La5Lu3Si8O28 (P1, #1) / DFT (r2SCAN) / atomic volume: 13.0 Å³/atom
ScAgSe2 (P-3m1) / DFT (r2SCAN) / atomic volume: 21.8 Å³/atom
Sc2InF7 (Cmmm, #65) / DFT (LDA) / atomic volume: 13.4 Å³/atom
Hf2Te3Se5 (Pm) / r2SCAN-L / atomic volume: 27.7 Å³/atom
In2Ga3N3As2 (Cm, #8) / DFT (PBEsol) / atomic volume: 16.7 Å³/atom
MgRh2Zn3 (P21/m) / SevenNet-0 (machine-learned potential) / atomic volume: 14.7 Å³/atom
Au2Ag3Zn6 (C2/m, #12) / PET-OMat-S (machine-learned potential) / atomic volume: 17.2 Å³/atom
LiMoOsAl (F-43m) / MACE-MPA-0 (machine-learned potential) / atomic volume: 13.8 Å³/atom
Sc2Cu2Zn (P4/mbm, #127) / DFT (r2SCAN) / atomic volume: 16.9 Å³/atom
ordered In0.25Al0.25Ga0.5Sb0.25As0.75 (Pmm2, #25) / mBEEF / atomic volume: 25.8 Å³/atom
SrAgCu (I-4m2, #119) / DFT (r2SCAN) / atomic volume: 24.6 Å³/atom
Pd6HfGe4 (P-6m2, #187) / PET-OMat-S (machine-learned potential) / atomic volume: 16.3 Å³/atom
Co3Ni2Ag (P-6m2, #187) / PET-OMat-S (machine-learned potential) / atomic volume: 12.0 Å³/atom
Cs2Ge3Te5 (C2/m, #12) / r2SCAN+rVV10 / atomic volume: 37.5 Å³/atom
ordered Hf0.5Zr0.5SnS4 (P2/m, #10) / rev-vdW-DF2 / atomic volume: 22.8 Å³/atom
La4Ni3PtSn2 (Cm) / DFT (PBEsol) / atomic volume: 22.6 Å³/atom
Y2PtTe (R-3m) / SevenNet-0 (machine-learned potential) / atomic volume: 28.3 Å³/atom
W4Mo3 (R3m, #160) / PET-OMat-S (machine-learned potential) / atomic volume: 16.0 Å³/atom
ordered Bi2Se0.5Te2.5 (C2/m, #12) / SevenNet-0 (machine-learned potential) / atomic volume: 36.3 Å³/atom
Cu12Al3Sn (P-6m2, #187) / PET-OMat-S (machine-learned potential) / atomic volume: 12.9 Å³/atom
Ag2GeS3 (Imm2) / DFT (PBEsol) / atomic volume: 21.6 Å³/atom; vs lab value: Ag2GeS3 (Cmc21): volume 22.06 Å³/atom (diffraction)
ordered Ba0.25Ca0.75MgPH (I4mm, #107) / PET-OMat-S (machine-learned potential) / atomic volume: 18.8 Å³/atom
Cs3TcO4 (I-42m) / MACE-MPA-0 (machine-learned potential) / atomic volume: 25.7 Å³/atom
Si6CSn5 (C2) / DFT (r2SCAN) / atomic volume: 23.4 Å³/atom
ordered Rb0.8K0.2I (I4/mmm, #139) / DFT (r2SCAN) / atomic volume: 49.5 Å³/atom
MnGa12 (Im-3, #204) / DFT (PBEsol) / atomic volume: 15.9 Å³/atom
sulvanite (Cu3VS4) / DFT (r2SCAN) / atomic volume: 19.4 Å³/atom; vs lab value: volume 19.59 Å³/atom (diffraction)
Pt5Ag4 (I4/mmm, #139) / EAM (force field) / atomic volume: 15.3 Å³/atom
HfGe (Fm-3m, #225) / PET-MAD-S 1.6 (machine-learned potential) / atomic volume: 19.5 Å³/atom
Gd2S3-type Y2O3 (Pnma) / MACE-MPA-0 (machine-learned potential) / atomic volume: 13.2 Å³/atom; vs lab value: Y2O3 (Ia-3): volume 14.87 Å³/atom (diffraction)
Co2PtNi3 (Amm2, #38) / DFT (r2SCAN) / atomic volume: 11.6 Å³/atom
TaMoAs4 (P2/m) / MACE-MPA-0 (machine-learned potential) / atomic volume: 17.7 Å³/atom